Simulation summary

ReNi2Os (space group Cmcm) by r2SCAN meta-GGA => cell volume per atom 12 A^3/atom
Na4Fe5O10 (space group C2/m) by r2SCAN+U => cell volume per atom 11 A^3/atom
Bi2GaAlO6 (space group Cm) by r2SCAN+rVV10 => cell volume per atom 12 A^3/atom
spinel Ag2WO4 by DFT (PBE) => cell volume per atom 15 A^3/atom
Ta3CN (space group Cmcm) by r2SCAN+rVV10 => cell volume per atom 12 A^3/atom
Cs2NiH6Kr (space group Fm-3m), spin-paired calculation by r2SCAN+rVV10 => cell volume per atom 18 A^3/atom
Li5AlS4 (space group P21/m) by DFT (PBE) => cell volume per atom 17 A^3/atom
Ti2Fe3Sb2 (space group R3m) by r2SCAN+rVV10 => cell volume per atom 15 A^3/atom
Bi2CuMnO6 (space group P1) by r2SCAN meta-GGA => cell volume per atom 12 A^3/atom
CaBiO2Br (space group P21/m) by vdW-DF3-opt2 => cell volume per atom 21 A^3/atom
LuIr7 (space group Fm-3m) by DFT (PBE) => cell volume per atom 15 A^3/atom
Mn3Al (space group Pm-3m) by r2SCAN meta-GGA => cell volume per atom 14 A^3/atom
LiGaSnF6 (space group R3) by r2SCAN meta-GGA => cell volume per atom 14 A^3/atom
BeGaBS4 (space group I-4) by r2SCAN meta-GGA => cell volume per atom 17 A^3/atom
Ni3Fe3Se5S3 (space group Cm) by r2SCAN meta-GGA => cell volume per atom 18 A^3/atom
Mn3SiC (space group Cmcm) by r2SCAN meta-GGA => cell volume per atom 11 A^3/atom
Fe2MoO4 (space group Imm2) by r2SCAN meta-GGA => cell volume per atom 11 A^3/atom
LaCr2SiN (space group Cmcm) by r2SCAN meta-GGA => cell volume per atom 16 A^3/atom
K2PbCl6 (space group P21/c) by r2SCAN+rVV10 => cell volume per atom 28 A^3/atom
tetragonal double perovskite Sr2CdWO6 by r2SCAN+rVV10 => cell volume per atom 13 A^3/atom
FeGa2SiO6 (space group P-1) by DFT (PBE) => cell volume per atom 11 A^3/atom
Chevrel-phase Mo3S4, spin-paired calculation by r2SCAN meta-GGA => cell volume per atom 19 A^3/atom; vs experiment: Mo3S4 (R-3): volume 18.99 Å³/atom (diffraction)
Cs2SiTe3 (space group C2/m) by DFT (PBE) => cell volume per atom 50 A^3/atom
Bi2PtO4 (space group C2/c) by r2SCAN+rVV10 => cell volume per atom 16 A^3/atom